crystal, space group, system, functional, remark, result, lab value
Cs2Mg2KTlTe4, Cm, +4.5% shear strain between [100] and [010], MACE-MPA-0 (machine-learned potential), -, strain energy 2.959 meV per atom; shear stress τ 0.480 GPa, -
MoSn2S2Se4, P3m1, at 6 GPa, r2SCAN+rVV10, -, volumetric change -10.97 %, -
TiCuAl2, P4/mmm, -, GGA-PBEsol, -, atomic volume 14 Å3/atom, -
K2PdO2, Cmc21, -, revTPSS, doubtful: it includes the strain energy of another functional's geometry, heat of formation -1.0 eV atom⁻¹, -
cubic strontium chloride, -, -, HSE06+D3, -, computed min. direct gap 6.831 eV; E − E(P63/mmc) -180.8 meV per atom, band gap = 7.5 eV (Cl K and L2)
orthorhombic carbon tetrafluoride, Cmc21, at a pressure of 3 GPa, r2SCANh, -, computed min. direct gap 11.91 eV, -
orthorhombic NaAuSe, Cmme, -, HSE, -, computed min. direct gap 3.285 eV, -
tetragonal Pd5SnGa, P4/mmm, -, PET-OMAD-S (machine-learned potential), -, atomic volume 16 Å3/atom, -
chalcopyrite copper gallium sulfide, -, -, SCAN, -, atomic volume 19 Å3/atom, volume = 18.75 Å³/atom (diffraction)
orthorhombic Mo3WTe8, Imm2, under uniaxial strain of -1.6% in the [100] direction, rev-vdW-DF2, -, strain energy 2.604 meV per atom; stress along the uniaxial loading direction (positive for tension) -2.051 GPa, -
tetragonal Sr2AgCuS2F2, P-4m2, -, PET-MAD-S 1.6 (machine-learned potential), -, heat of formation -2.3 eV atom⁻¹, -
trigonal NbPt4Se8Te2, P3m1, biaxially strained by +0.8% in the (0001) plane, r2SCAN+D3(BJ), -, lattice strain perpendicular to the (0001) planes -1.518 %, -
Pb3Au2Zn2P4, P-3m1, +2.4% shear strain between [11-20] and [0001], GGA-PBEsol, -, optical reflectivity at a wavelength of 589 nm 56.20 %; n at 589 nm 4.348; optical constant k at λ = 589 nm 3.332; n at 193 nm 1.029; optical constant k at λ = 193 nm 2.080, -
orthorhombic LaHfAgN, Cmcm, -, SevenNet-l3i5 (machine-learned potential), -, "polycrystalline shear modulus in the Voigt-Reuss-Hill approximation 23.67 GPa; Young's modulus E in the Hill approximation 64.65 GPa; polycrystalline Poisson's ratio ν (Hill average) 0.366; speed of sound (longitudinal, polycrystalline) 3.472 km/s; transverse sound velocity vt of the polycrystalline aggregate 1.597 km/s; Debye temperature ΘD from the average sound velocity 198.5 K", -
monoclinic SrPtAl2, P21/m, -, r2SCAN+rVV10, -, DOS within ~0.4 eV of EF 0.439 states/eV per atom, -
rhombohedral CdMoF6, R-3, -, LDA, -, computed E_gap 0.0 eV, -
body-centered cubic tantalum, -, -, MACE-MPA-0 (machine-learned potential), -, E − E(Pm-3n) 1.08 meV per atom, -
Mg2Hg2Zn3CuS8, Pm, on the lattice of Mg2Hg2Zn3CdS8, r²SCAN, -, mean distance to the closest neighbouring atom 2.414 Å; mean distance d_avg of the 4 nearest atoms from the Cu site 2.371 Å, -
LiLuS2, R-3m, "-4.5% biaxial strain in the (0001) plane, other dimensions held", GGA-PBEsol, -, average electron effective mass 0.35 m0, -
tetragonal PbGeAs2, I-42d, -, M06-2X, -, photon energy at which the absorption coefficient reaches 10 μm⁻¹ 3.151 eV; optical reflectivity at a wavelength of 589 nm 36.93 %; n at 589 nm 4.098; optical constant k at λ = 589 nm 0.000; n at 193 nm 2.183; optical constant k at λ = 193 nm 3.115, -
hexagonal Li4Zn3, P6/mmm, -, HSE, -, computed E_gap 0.0 eV, -
MgHgGe2P4, I-4, -1.2% uniaxial strain along [001], TM, doubtful, average electron effective mass 0.18 m0, -
triclinic C4H8N2O2Se, P-1, under uniaxial strain of -1.5% in the [010] direction, HSE06+D3, -, computed E_gap 3.4 eV, -
monoclinic Sc8Pt4Cu2ZnCd, P2/m, -, GGA-PBEsol, -, atomic volume 18 Å3/atom, -